{"formula": "NaFeO2", "sg": "Fd-3m, cubic", "xc": "r2SCAN+U", "magnetic moment per atom [μB per atom]": 0.0, "experiment": "NaFeO2 (R-3m): saturation moment per atom 1.25 μB (in a saturating field, pulsed-field magnetization to 25 T)"}
{"formula": "CsRb2Au5Zn2", "sg": "Amm2", "xc": "r²SCAN", "magnetic moment per atom [μB per atom]": 0.0}
{"formula": "Ti3O4(OH)4", "sg": "C2, monoclinic", "xc": "r²SCAN", "magnetic moment per atom [μB per atom]": 0.0}
{"formula": "BaPd2P2", "sg": "I4/mmm, tetragonal", "xc": "r²SCAN", "magnetic moment per atom [μB per atom]": 0.0}
{"formula": "Tl4Ca2O3", "sg": "P-3m1, trigonal", "xc": "r²SCAN", "magnetic moment per atom [μB per atom]": 0.0}
{"formula": "MgCuAl2", "sg": "Cmcm, orthorhombic", "xc": "GGA-PBEsol", "magnetic moment per atom [μB per atom]": 0.0}
{"formula": "TaSbO4", "sg": "P2_1/c, monoclinic", "xc": "r²SCAN", "magnetic moment per atom [μB per atom]": 0.0}
{"formula": "Y5Ru2Ge", "sg": "I4/mcm", "xc": "GGA-PBEsol", "magnetic moment per atom [μB per atom]": 0.0}
{"formula": "Cs2RbNa2H5", "sg": "I4/mmm", "xc": "r2SCAN+rVV10", "magnetic moment per atom [μB per atom]": 0.0}
{"formula": "Hf3Pd2", "sg": "I4/mmm, tetragonal", "xc": "r²SCAN", "magnetic moment per atom [μB per atom]": 0.0}
{"formula": "Mg2CdZn3", "sg": "R-3m, rhombohedral", "xc": "r²SCAN", "magnetic moment per atom [μB per atom]": 0.0}
{"formula": "1T-Ta2CS2", "xc": "r2SCAN+rVV10", "magnetic moment per atom [μB per atom]": 0.0}
{"formula": "ScCl3", "sg": "P6_3/mmc, hexagonal", "xc": "HSE06+D3", "magnetic moment per atom [μB per atom]": 0.0}
{"formula": "PtSnS", "sg": "Pca2_1, orthorhombic", "xc": "r²SCAN", "magnetic moment per atom [μB per atom]": 0.0}
{"formula": "Tm4RhHg3", "sg": "P4/mmm, tetragonal", "xc": "GGA-PBEsol", "remark": "4f moments left out", "magnetic moment per atom [μB per atom]": 0.0}
{"formula": "ordered TcSe0.5S1.5", "sg": "Imm2, orthorhombic", "xc": "r²SCAN", "magnetic moment per atom [μB per atom]": 0.0}